We ran PBEsol on C15 ZrV2 (Fd-3m) and found that its longitudinal speed of sound is 5.02 km/s, its transverse speed of sound is 1.39 km/s and its Debye temperature is 187 K. Experimentally, it has a Debye temperature of 219 K (Laves phase, calorimetric). We ran vdW-DF2 on BiCu3S3 (P212121) (remark: it relaxed far from the starting structure) and found that its volume is 23.0 Å³/atom. When BiCu3S3 (P212121) is measured, the volume is 19.26 Å³/atom (diffraction). When wurtzite zinc(II) oxide (P6$_{3}$mc, hexagonal) is calculated with HSE06 (remark: the highest of several in any direction), the LO phonon at Γ is 586 cm⁻¹. Experimentally, it has a zone-centre LO phonon of 584 cm⁻¹ (wurtzite, single crystal, A1, Raman spectroscopy). When bismuth copper oxyselenide (P4/nmm, tetragonal) is calculated with MS2, the volume is 16.9 Å³/atom. We ran PBEsol on C15 ScAl$_{2}$ (Fd$\bar{3}$m, cubic) and found that its formation energy is -0.49 eV/atom. In the lab, it shows a formation enthalpy of -141.6 kJ/mol (reaction calorimetry). We ran PET-OMATPES (a learned potential that was trained on r2SCAN), at its own relaxed structure and not DFT's on rocksalt hafnium monocarbide and found that its formation energy is -1.12 eV/atom. Experimentally, it has a formation enthalpy of -52.3 kcal/mol (298 K). When strontium thiogallate (Fddd, orthorhombic) is calculated with r2SCANh, the calculated least direct gap is 3.95 eV. We ran HSE06 on CrB-type yttrium monosilicide and found that its formation energy is -0.91 eV/atom. In the lab, it shows a formation enthalpy of -135 kJ/mol (298 K).